Calculated properties

r2SCAN gives Mo at the (10-13)[1-210] symmetric tilt grain boundary of hcp Ru (1 solute atom per 0.67 nm²) (remark: not checked against measurements; the host has moments that may be an artifact) a solute segregation energy at the as-cleaved fracture surface, no redistribution to more stable sites, relative to a substitutional site in bulk Ru (negative means attraction to the surface) of -0.03 eV.
r2SCAN+rVV10 gives Au3/Al(111) (unreacted with the surface) (remark: this method missed its lab check) an energy of the heaped or upright form less the flat-lying form of 1.04 eV.
rev-vdW-DF2 with HSE06 band edges predicts that a Rh substitutional on Ga in GaInZnO4 [R3m, No. 160] (μi = μi(pure element) for every species) (remark: not checked against measurements) has a formation energy ΔEf with the Fermi level at the center of the bandgap of 4.84 eV and an equilibrium charge state for a mid-gap Fermi level of 1 e.
r2SCAN predicts that the Σ37 (610)[001] symmetric tilt grain boundary in rock-salt TiN has a largest interstitial void radius, measured to the nearest nucleus of 2.99 Å.
PBEsol + transition-state theory with r2SCAN vibrations predicts that V_Zr-V_Al divacancy in AlZr3 [Pm-3m, No. 221] (remark: the same calculation in r2SCAN missed its lab check on diffusion in compounds; a lower path may exist) has a log₁₀ of the defect's own diffusivity (cm²/s, not multiplied by defect concentration) at 300 °C of -16.8.
transition-state theory on r2SCAN+rVV10 gives the reaction O-H* + MoCl5 → O-MoCl4* + HCl at a full inhibitor layer of benzenethiol (bound by PhSH + OH* → C6H5S* + H2O; 2.7 per nm²), less one molecule per cell, on amorphous Al2O3 surface with an OH density of 7.2 nm⁻² (1.11 nm² surface unit cell, gas-phase pressure of 10 Pa) (remark: not checked against measurements; one patch of a glass that a learned potential made; the slab has a lower form; with estimated vibrations) a common logarithm of the net per-site reaction rate in s⁻¹ at 250 °C, competition from other reactions ignored of -0.5, a common logarithm of the net per-site reaction rate in s⁻¹ at 400 °C, competition from other reactions ignored of -0.6 and a common logarithm of the net per-site reaction rate in s⁻¹ at 550 °C, competition from other reactions ignored of -0.9.
Measurements on Zr2CuS4 (Fd-3m) find a = 10.378 Å. r2SCAN gives spinel Zr2CuS4 a unit-cell edge length a of 10.404 Å.
r2SCAN gives ZrCo3B2 [R-3m] (r2SCAN structure) a resistivity–mean free path product for transport along a, constant-λ approximation of 30.9 ×10⁻¹⁶ Ω m², a (ρ₀λ)_c, constant mean free path of 9.19 ×10⁻¹⁶ Ω m² and a resistivity scaling figure of merit ρλ (constant-λ approximation, from orientation-averaged σ) of 17.3 ×10⁻¹⁶ Ω m².
r2SCAN predicts that N on O's site in amorphous In-Zn oxide (In:Zn = 2:1) (at an O site originally bonded to Zn at 1.98 Å, In at 2.12 Å, In at 2.12 Å, In at 2.59 Å, Fermi level at the conduction band minimum, against ½N2 and ½O2) (remark: a learned potential made the glass; not checked against measurements, and a related check on crystals missed; a single hole may be bound too weakly; one site in one model) has an energy required to form the defect in charge state 0 of 4.73 eV.
r2SCAN+rVV10 predicts that wurtzite GaN with Zn on 8.33% of the cation sites and Ti on 8.33% of the cation sites ((0001) film at +2% biaxial strain, one quasi-random Ga40Zn4Ti4N48 cell) (remark: not checked against measurements) has a cell parameter a of 3.260 Å and a unit-cell edge c of 5.112 Å.
ωB97M-V with measured sublimation enthalpies and rev-vdW-DF2's formation energy of the solid predicts that the reaction Co(acac)2(g) + 2 SiH4(g) → CoSi2(s) + 2 CH2CCHCCH(g) + 3 H2(g) + 4 H2O(g) (acac: acetylacetonate) (remark: this method missed its lab check) has a change in enthalpy on reaction, ΔH, at 298 K of 5.35 eV.
optB88-vdW//rev-vdW-DF2 predicts that NbBr4* → NbBr3* + Br* on the Si-terminated NbSi2(10-12) surface (remark: the same calculation in rev-vdW-DF2 missed its lab check) has a barrier height from the adsorbed reactant to the transition state of 0.14 eV.